DFT results

orthorhombic ordered W0.25Mo0.75S2 (Imm2), ε_biax = -0.8% in the (010) plane by GFN1-xTB (tight binding) (remark: doubtful: it relaxed to a cell whose proportions differ from the given one's by over 8%) → hole mass (harmonic mean over directions) 0.997 m_e, energy relative to the unstrained cell 1.413 meV/atom, mean in-plane stress, positive in tension -1.637 GPa
orthorhombic CoBC12P (Ima2) by DFT (PBE) → net magnetic moment 0.00 μB/atom
hexagonal ordered In0.5Ga0.5Te (P-6m2) by r2SCAN+D3(BJ) → calculated smallest direct gap 0.607 eV
monoclinic ordered ZrSi0.75Ge0.25 (P2/m) by DFT (PBEsol) → density 6.043 g/cm³, mean distance to the nearest neighbour 2.722 Å, lattice constant a 4.846 Å, lattice constant b 3.910 Å, lattice constant c 7.620 Å, β of the conventional cell 96.79 °
monoclinic Na3AlP2 (C2/c), ε_biax = -1.5% in the (001) plane by PET-OMat-S+D3(BJ) (machine-learned potential) → volume 20.7 Å³/atom; vs measured: unstrained Na3AlP2 (Ibam): volume 22.63 Å³/atom (diffraction)
rhombohedral ScSbSe2Te (R3m) by DFT-LDA (remark: doubtful: the gap is so narrow that the bands may be inverted) → hole mass (harmonic mean over directions) 0.172 m_e
tetragonal ordered AlAs0.5Sb0.5 (P-4m2), under uniaxial strain of -3% in the [100] direction by HSE06 hybrid DFT → calculated smallest direct gap 1.203 eV
monoclinic Ta2NbVO10 (Pm) by DFT (PBEsol) → hole mass (harmonic mean over directions) 1.913 m_e
orthorhombic ordered Hf0.75Zr0.25O2 (Pmm2), ε_biax = +3% in the (010) plane by r2SCAN+rVV10 → calculated smallest direct gap 4.978 eV
orthorhombic TaVWN3 (Amm2), at a pressure of 6 GPa by r2SCAN meta-GGA → volume 9.8 Å³/atom
tetragonal Ba2ZrPbO6 (P4/mmm), under uniaxial strain of -2% in the [110] direction by DFT (PBEsol) → lattice constant a 4.215 Å, lattice constant c 8.472 Å, density 7.384 g/cm³, mean distance to the nearest neighbour 2.262 Å, shortest distance from O to its first shell of neighbours 2.068 Å, longest distance from O to its first shell of neighbours 2.168 Å
orthorhombic CoNiSi2 (Pmn21) by DFT (PBEsol) → density of states within about 0.2 eV of the Fermi level 0.333 states/eV per atom
cubic Mg3Cu3As4 (P-43m) by revTPSS (remark: doubtful: it includes the strain energy of another functional's geometry) → formation energy -0.11 eV/atom
La2O2Se (P-3m1), -0.5% biaxial strain in the (10-10) plane by DFT (PBEsol) → static dielectric constant 16.1
tetragonal HfTiZr2O8 (I-42m), ε_biax = +1.5% in the (110) plane by DFT (PBE) (remark: without LO-TO splitting) → highest zone-center phonon frequency 727 cm-1
orthorhombic CaAl2HfO6 (Imm2) by DFT (PBEsol) → density 6.175 g/cm³, mean distance to the nearest neighbour 1.936 Å, lattice constant a 5.212 Å, lattice constant b 7.406 Å, lattice constant c 5.135 Å, mean distance from the Ca site to its 12 nearest neighbours 2.634 Å